Simulation summary

Task: estimate the rigid-ion Morse (force field) result for Zn4SnSiO8 (I-4) (remark: without LO-TO splitting).
Answer: highest-frequency Γ mode without LO–TO splitting 846 cm-1

Q: What does DFT (PBEsol) give for Fe2Ga (Cmmm, orthorhombic) (under an applied pressure of 9 GPa)?
A: The longest Ga–X distance (X = first-shell neighbor) is 2.611 Å and the (V − V0)/V0 is -4.655 %.

Task: estimate the DFT-LDA result for Li6S2HBr (C2, monoclinic) (remark: doubtful: it includes the strain energy of another functional's geometry).
Answer: formation energy from the elements -1.19 eV/atom

Q: What does DFT-LDA give for Ag12Sn3Sb (Pmm2, orthorhombic) (uniaxially strained by +1.6% along [001])?
A: The average DOS within approximately ±0.4 eV of the Fermi level is 0.268 states/eV per atom.

Task: estimate the optB88-vdW result for MgGe2ZrO5 (P3m1) (-0.75% biaxial strain in the (0001) plane).
Answer: direction-averaged hole mass mh (harmonic mean) 4.359 m_e

Q: What does PBE0 give for InGa2As3 (P3m1, trigonal)?
A: The computed minimum direct band gap is 1.036 eV.

Task: estimate the EAM (force field) result for Fe2CoNi (P4/mmm, tetragonal).
Answer: bulk modulus B 141 GPa

Q: What does PET-OMat-S (machine-learned potential) give for PdNi3Ti2Si2 (Pmm2, orthorhombic)?
A: The lowest ω_opt(Γ) (< 0 if imaginary) is 80.48 cm-1.

Q: What does DFT (PBEsol) give for Sr2Hg4TlIn (R-3m, rhombohedral) (uniaxially strained by -1.2% along [0001])?
A: The cell parameter a is 5.306 Å, the length of lattice vector c is 25.64 Å, the theoretical density is 10.33 g/cm^3, the ⟨dNN⟩ is 3.181 Å, the shortest Hg nearest-neighbour distance is 3.148 Å and the longest Hg–X distance (X = first-shell neighbor) is 3.715 Å.

Task: estimate the DFT (PBE) result for HfTi4N5 (I4/m, tetragonal).
Answer: average DOS within approximately ±0.2 eV of the Fermi level 0.432 states/eV per atom

Q: What does PET-OMat-S (machine-learned potential) give for LaCrO2S (P4/mmm, tetragonal) (remark: not the ground state)?
A: The shear modulus (VRH average) is 68.31 GPa, the E_VRH is 174.2 GPa, the elastic modulus C11 is 265.7 GPa, the elastic modulus C12 is 131.4 GPa, the elastic modulus C13 is 27.34 GPa and the elastic modulus C33 is 269.4 GPa.

Task: estimate the DFT (PBE) result for hcp Ni (P63/mmc).
Answer: average DOS within approximately ±0.2 eV of the Fermi level 2.107 states/eV per atom, spin polarisation in the vicinity of the Fermi level -83.50 %, largest local spin magnetic moment μ_spin 0.643 μB and E − E_fcc 24.57 meV atom⁻¹
Measurements on Ni (Fm-3m) find an ordered moment of 0.6 μB (for Ni, reduced to saturation at 0 K).

Task: estimate the DFT-LDA result for calcium ruthenium trioxide (Cmcm, orthorhombic).
Answer: cell volume per atom 10.7 Å3/atom
Measurements on CaRuO3 (Pnma) find a volume of 11.29 Å³/atom (diffraction).

Task: estimate the SevenNet-l3i5 (machine-learned potential) result for Cs2LiInCl6 (R-3m, rhombohedral).
Answer: cell volume per atom 29.8 Å3/atom
Experiment gives Cs2LiInCl6 (R-3m) a volume of 28.02 Å³/atom (diffraction).

Q: What does DFT-LDA give for AlGaN2 (Pmc21, orthorhombic)?
A: The cell volume per atom is 10.7 Å3/atom.

Task: estimate the DFT-LDA result for ScAl2N3 (P-3m1).
Answer: cell volume per atom 10.7 Å3/atom

Q: What does r2SCAN meta-GGA give for cesium dihydrogen phosphate (P21, monoclinic) (remark: without LO-TO splitting)?
A: The highest-frequency Γ mode without LO–TO splitting is 2955 cm-1.
When it is measured, the highest zone-centre phonon is 2680 cm⁻¹ (80 K, Raman).

Q: What does DFT (PBEsol) give for In4AlP5 (R3m, rhombohedral) (uniaxially strained by -1% along [0001])?
A: The average lateral strain is 0.237 %.

Task: estimate the MACE-MPA-0 (machine-learned potential) result for YTiAl2O6 (R3).
Answer: formation energy from the elements -3.15 eV/atom

Task: estimate the r2SCAN meta-GGA result for Ti2CN (Pmm2, orthorhombic) ((100) in-plane biaxial strain of -1.2%).
Answer: cell volume per atom 10.1 Å3/atom

Q: What does HSE06 hybrid DFT give for SnSiO4 (P63, hexagonal) ((0001) in-plane biaxial strain of -3%)?
A: The computed minimum direct band gap is 4.877 eV.

Task: estimate the PBE+D3(BJ) result for 1T-MnO2 (P-3m1).
Answer: theoretical density 4.409 g/cm^3, ⟨dNN⟩ 1.915 Å, cell parameter a 2.872 Å, length of lattice vector c 4.583 Å and minimum pair distance r_min around Mn sites 1.915 Å
When MnO2 (pyrolusite (beta, rutile type), P42/mnm) is measured, the density is 5 g/cm³ (approximate value).

Task: estimate the GW (G0W0@PBE) result for h-magnesium oxide.
Answer: computed minimum direct band gap 5.476 eV
In the lab, MgO (Fm-3m) shows a band gap of 8.0 eV (probably optical gap).

Q: What does DFT-LDA give for InGaN2 (P-4m2, tetragonal) (uniaxially strained by +1.5% along [001])?
A: The computed minimum direct band gap is 0.458 eV.
Measurements on In0.5Ga0.5N (alloy, wurtzite, P63mc) find a band gap of 1.75 eV (film, 295 K, optical absorption).